[PET-MAD-S 1.6+D3(BJ) (machine-learned potential)] CuNaSe (space group No. 129), +0.8% (110) biaxial strain: strain energy per atom = 0.583 meV atom⁻¹, average in-plane stress (tensile positive) = 0.629 GPa
[HSEsol] MoSSe (space group No. 187), -1.5% [11-20] uniaxial strain, lateral dimensions fixed: computed smallest direct gap = 1.533 eV
[PBE] TiTaSi4 (space group No. 22): DOS near EF (about ±0.2 eV) = 0.262 states/eV per atom
[GFN1-xTB (tight binding)] GeSi3C3Sn (space group No. 25), -1.5% uniaxial deformation along [100]: DOS near EF (about ±0.2 eV) = 0.184 states/eV per atom, strain energy per atom = 1.852 meV atom⁻¹, uniaxial stress (tension positive) = -3.164 GPa
[PBE] α-quartz SiO2 (space group No. 152), +1% (0001) biaxial strain (remark: without LO-TO splitting): highest optical phonon frequency at Γ = 1139 cm⁻¹; vs observed: unstrained SiO2 (P3221): highest zone-centre phonon 1157 cm⁻¹ (1.5 K, infrared reflectivity fit)
[LAK] HfZr3O8 (space group No. 47) (remark: doubtful: it includes the strain energy of another functional's geometry): formation enthalpy = -3.78 eV per atom
[PBE] Ag5Ti2F13 (space group C2/m), +1.5% biaxial strain in the (001) plane: volume = 14.7 Å^3/atom
[PBEsol] MgSnO2 (space group No. 11), -1% (001) biaxial strain: maximum distance from Sn to its first-shell neighbors = 2.270 Å, ε⊥ (normal to the (001) plane) = 0.636 %
[PBEsol] Sb2O3 (space group No. 114): theoretical density = 6.375 g cm⁻³, c-axis lattice parameter = 5.390 Å; vs observed: Sb2O3 (valentinite, Pccn): density 5.79 g/cm³
[r2SCAN] Zr2CN (space group P4/mmm), +2.4% shear strain between [110] and [001]: computed E_gap = 0.00 eV
[CHGNet 0.3.0+D3(BJ) (machine-learned potential)] 24R-ZnS (space group R3m), +2% uniaxial strain along [0001]: volume = 19.7 Å^3/atom; vs observed: unstrained ZnS (8-layer polytype, P63mc): volume 19.71 Å³/atom (diffraction)
[PBE] Ti2LaKO6 (space group No. 25): computed E_gap = 1.80 eV
[WC] W2NbTa (space group No. 12), C2/m ordering, 67% unlike pairs: DOS near EF (about ±0.4 eV) = 0.708 states/eV per atom
[PBEsol] YScSi2O7 (space group C2) (remark: without LO-TO splitting): highest optical phonon frequency at Γ = 1053 cm⁻¹
[MACE-MPA-0 (machine-learned potential)] Ni2Pd3MnFe2 (space group No. 47) (remark: not the ground state): formation enthalpy = -0.04 eV per atom
[GFN1-xTB (tight binding)] Si2CGe (space group P3m1), -0.5% biaxial strain in the (0001) plane: DOS near EF (about ±0.4 eV) = 0.116 states/eV per atom, strain energy per atom = 0.517 meV atom⁻¹, average in-plane stress (tensile positive) = -1.022 GPa